According to PBEsol, the orthorhombic NbW (100) surface in Cmmm (6.4-Å-thick slab) has a DOS near E_F (about ±0.2 eV) of 1.817 states/eV per atom.

According to PBE+D3(BJ), a neutral selenium-on-sulfur antisite (SeS) (site 1 of 5) in trigonal Sn₃S₅Se in P3m1 (36 atoms per supercell) has a mean radial shift ⟨Δr⟩ of the defect's first neighbours (negative if inward) of 0.024 Å and a maximum host-atom displacement of 0.036 Å.

At the PBEsol level, a neutral vacancy on the cesium sublattice (VCs) in cubic CsRbZrCl₆ in F4̄3m (pure-element reservoirs, 36-atom supercell) (remark: doubtful: it includes the strain energy of another functional's geometry) shows an energy of formation of 5.73 eV.

At the PBEsol level, MgPdO2 in R-3m shows a formation energy from the elements of -1.26 eV/atom.

According to SevenNet-0 (machine-learned potential), monoclinic Te₂TiO₆ in P2₁/c has a Θ_D (elastic) of 217.3 K.

According to PBEsol, the (11-20) surface of PdNi in P-6m2 (5.3 Å film) has a magnetic moment of 0.55 μB per atom.

At the PBEsol level, a (0001) film of Cu₂Al₃ (thickness ≈ 10 Å, Sn substituted for the outermost Al) (remark: doubtful) shows a DOS near E_F (about ±0.2 eV) of 0.213 states/eV per atom.

According to SevenNet-0 (machine-learned potential), γ-CuTi-type TiAg has a mean atomic volume of 17.5 Å3/atom. When TiAg (P4/mmm) is measured, the volume is 17.17 Å³/atom (diffraction).

At the PBE+D3 level, triclinic ordered MgSi₀.₇₅Ge₀.₂₅N₂ in P1 shows a computed VBM–CBM gap of 3.78 eV.

At the PBE+D3(BJ) level, a neutral W vacancy in 2H-WSe2 in P63/mmc (24-atom cell, W-rich) shows an energy of formation of 4.86 eV.

According to PBE, the tetragonal ZrRuNiSi₂ (100) surface in I4̄m2 (7.7-Å-thick slab) has an average nearest-neighbor distance of 2.413 Å, a film thickness (nucleus to nucleus) of 6.043 Å and a closest atom–atom distance of 2.256 Å.

According to PBEsol, trigonal InBPAs in P3m1 (remark: without LO-TO splitting) has a highest-frequency Γ mode without LO–TO splitting of 693 cm^-1.

According to PBE, tetragonal InGa₂Bi₃ in I4̄m2 (remark: doubtful) has a DOS near E_F (about ±0.2 eV) of 0.140 states/eV per atom.

According to rev-vdW-DF2, a sheet of 2H-WTe₂ (2-layer slab) (remark: doubtful) has an electron effective mass of 0.46 m0.

At the r2SCAN+rVV10 level, a neutral vacancy on the carbon sublattice (VC) (site 2 of 2) in trigonal Nb₄CP₃ in P3m1 (48 atoms per supercell) shows a DOS near E_F (about ±0.4 eV) of 0.504 states/eV per atom.

According to MACE-MPA-0 (machine-learned potential), Pb3ZrTiSnO9 in Pm has a formation energy from the elements of -2.20 eV/atom.